DFT results

Within HISS, monoclinic BaBiO₃ [C2/m] (under an applied pressure of 6 GPa) is found to have a V/N of 16 A^3/atom. As measured, BaBiO3 (C2/m) at ambient pressure has a volume of 16.42 Å³/atom (diffraction).

Within r2SCAN, rhombohedral In₅AsSb₄ [R-3m] (under an applied pressure of 2 GPa) is found to have a V/N of 26 A^3/atom.

Within AM05, ZrNiPdSi2 [I-4m2] is found to have a V/N of 14 A^3/atom.

Within r2SCAN, rhombohedral NaBiTi₂O₆ [R3] is found to have a V/N of 12 A^3/atom.

Within rVV10, orthorhombic La₄HF₃Cl₈ [Imm2] (under an applied pressure of 1.5 GPa) is found to have a V/N of 23 A^3/atom.

rhombohedral Lu₆TaO₁₂ [R-3] ((0001) plane strained biaxially by -1%) was studied in PBEsol, where its V/N equals 12 A^3/atom.

Within PBEsol, trigonal Sn₃Ge₂Si [P3m1] ((0001) plane strained biaxially by -0.75%) is found to have a V/N of 28 A^3/atom.

orthorhombic Mg₂Pb₃S₃Se₂ [Imm2] was studied in PET-OMat-S (machine-learned potential), where its V/N equals 25 A^3/atom.

hexagonal MoCo₇ [P-6m2] was studied in PBEsol, where its V/N equals 11 A^3/atom.

hexagonal SrNiPdSi [P-6m2] was studied in PBEsol, where its V/N equals 19 A^3/atom.

Within PET-OMat-S (machine-learned potential), rhombohedral KNi₂IO₆ [R3] (remark: not the ground state) is found to have a V/N of 13 A^3/atom.

NbVReMoB4 [Amm2] (+1% biaxial strain in the (100) plane) was studied in PBEsol, where its V/N equals 10 A^3/atom.

Within HSE06, LaYO3 [P-6m2] is found to have a V/N of 20 A^3/atom.

Within LDA, hexagonal BaCo₂Si [P6₃/mmc] is found to have a V/N of 19 A^3/atom.

Within PBEsol, hexagonal Hf₃ZrSb₂As₂ [P-6m2] is found to have a V/N of 21 A^3/atom.

Na3Ba3Sb2Bi [P-62m] (at 3 GPa) was studied in WC, where its V/N equals 32 A^3/atom.

triclinic Zn₂HgTe₃ [P1] was studied in r2SCAN+rVV10, where its V/N equals 27 A^3/atom.

orthorhombic SrAg₃ [Pmmn] was studied in PBEsol, where its V/N equals 23 A^3/atom.

tetragonal KV₂S₂O [P4/mmm] ((001) plane strained biaxially by +1.6%) was studied in PBEsol, where its V/N equals 18 A^3/atom.

Within PBEsol, rhombohedral Pd₈Ga₆SnGe [R3] ((0001) plane strained biaxially by +0.5%) is found to have a V/N of 15 A^3/atom.

tetragonal TaMnNi₆ [P4/mmm] was studied in PET-OMat-S (machine-learned potential), where its V/N equals 12 A^3/atom.

Within MACE-MPA-0 (machine-learned potential), cubic Hf₄Ag₃AuCu₁₆ [P-43m] (under an applied pressure of 1.5 GPa) is found to have a V/N of 14 A^3/atom.

urea (CH4N2O) [P-421m] (at 2 GPa) was studied in HSE06+D3, where its V/N equals 8 A^3/atom. When CH4N2O (P-421m) at ambient pressure is measured, the volume is 9.17 Å³/atom (148 K, diffraction).

monoclinic PdCo₃SiGe₃ [Cm] ((100) plane strained biaxially by -2.4%) was studied in MACE-MPA-0 (machine-learned potential), where its V/N equals 13 A^3/atom.

Within PET-MAD-S 1.6 (machine-learned potential), monoclinic CsRbIn₂Br₄ [C2] (C2 configuration, 100% heteroatomic pairs) is found to have a V/N of 40 A^3/atom.

Within PBEsol, RuTe5 [Cmmm] is found to have a V/N of 27 A^3/atom.

Within r2SCAN+D3(BJ), monoclinic Hf₄Ni₄BiSb₃ [P2₁/m] is found to have a V/N of 21 A^3/atom.

monoclinic AgZnBi [C2/m] ((010) plane strained biaxially by +2.4%) was studied in HISS, where its V/N equals 24 A^3/atom.

Within LDA, orthorhombic LiAlSe₂ [Aem2] is found to have a V/N of 22 A^3/atom.

NiAs-type VS was studied in vdW-DF3-opt1, where its V/N equals 13 A^3/atom. When VS (P63/mmc) is measured, the volume is 14.21 Å³/atom (diffraction).

monoclinic Ba₂Nb₃O₈ [C2/m] was studied in PBEsol, where its V/N equals 15 A^3/atom.

monoclinic PbGe₃Si₁₄C₂ [Pm] ((100) plane strained biaxially by +2%) was studied in N12, where its V/N equals 19 A^3/atom.